Computed values

r2SCAN+rVV10 gives C16H16HgN2O8S2 in P-1 a cell volume per atom of 10.1 A^3/atom. In the lab, it shows a volume of 10.72 Å³/atom (293 K, diffraction). r2SCAN+rVV10 gives cubic TcFr2Cl6 in Fm-3m, No. 225 an E_hull of 0.0 meV per atom, a crystal density of 4.57 g/cc and a ΔH_f (incl. SOC) of -1.761 eV per atom. r²SCAN gives double perovskite ZrMgLa2O6 an electron effective mass m_n* (density of states) of 5.2 mₑ, a conduction-band effective DOS at 300 K of 3e+20 per cm³, an energy separation between the two lowest conduction bands of 0.01 eV, a valence-band hole effective mass of 4.3 mₑ, a m*_DOS,h of 8.5 mₑ and a VB effective density of states at 300 K of 6.2e+20 per cm³. r2SCAN+rVV10 shifted to the HSE06 gap gives monoclinic Hg3Rb2Te2 in C2/m, No. 12 a theoretical absorption onset energy minus bandgap of 0.17 eV, a threshold energy for direct absorption of 10 per micrometer of 1.49 eV, an optical absorption coefficient for vertical transitions at a wavelength of 589 nm of 24 per μm and an ideal solar cell efficiency for a 0.5 μm thick absorber with direct absorption only of 19.3 %.